{"formula": "cubic BaZrO3", "sg": "Pm-3m", "observed": "shear modulus = 103 GPa (cubic perovskite), Young's modulus = 240.5 GPa (polycrystal, 96% dense, 298 K)", "xc": "r2SCAN meta-GGA", "shear modulus [GPa]": 101, "Young's modulus [GPa]": 250}
{"formula": "LiInPo₂", "sg": "I4̄2d, no. 122", "xc": "r²SCAN+rVV10", "shear modulus [GPa]": 9, "Young's modulus [GPa]": 24}